DFT results

Q: What does DFT-r2SCAN give for NbO2 (C2/m) (-4.5% uniaxial strain along [001], other dimensions held)?
A: The calculated band gap is 0.00 eV.
In experiments on unstrained NbO2 (I41/a), the band gap is 0.88 eV.

Q: What does DFT (LDA) give for CdSnSSe (P4/mmm) (at 1 GPa)?
A: The calculated band gap is 0.00 eV.

Task: estimate the LAK result for LaY2LuO6 (No. 156) (+4.5% uniaxial strain along [0001]).
Answer: calculated band gap 4.47 eV

Task: estimate the DFT-PBE result for Sr2CaMoO6 (No. 87).
Answer: calculated band gap 2.18 eV
Measurements on Sr2CaMoO6 (P21/c) find an optical gap of 2.7 eV (at room temperature, from the onset of optical absorption).

Q: What does DFT-r2SCAN give for WPtS4 (No. 187) (at 1.5 GPa)?
A: The calculated band gap is 0.00 eV.

Task: estimate the DFT-PBE result for ReWS4 (Pm) (+3% uniaxial strain along [100]).
Answer: calculated band gap 0.00 eV

Q: What does DFT (LDA) give for CaZnCl4 (No. 10)?
A: The calculated band gap is 3.46 eV.

Q: What does GW (G0W0@PBEsol) give for GeSi11 (No. 8)?
A: The calculated band gap is 1.03 eV.